Computed values

At the PBE level, Sc2TaNbN4 (P3m1) (+2.4% biaxial strain in the (11-20) plane, other dimensions held) (remark: doubtful) shows an energy relative to the unstrained structure of 23.32 meV/atom. According to PBE, wurtzite AlN (P63mc) has an average volume per atom of 10.6 Å³ per atom. In experiments on AlN (P63mc), the volume is 10.43 Å³/atom (diffraction).